DFT results

r2SCAN+rVV10 run on Tl3AsS3 in No. 160 finished: volume = 26.4 Å3/atom; vs experiment: volume = 26.41 Å³/atom (diffraction)
r²SCAN run on HfZr3N in No. 31 finished: volume = 19.2 Å3/atom
r²SCAN run on V2O5 (vanadium pentoxide) in No. 62 finished: volume = 12.9 Å3/atom; vs experiment: V2O5 (Pmmn): volume = 12.91 Å³/atom (diffraction)
r²SCAN run on Pa4N5Te3 in No. 129 finished: volume = 19.1 Å3/atom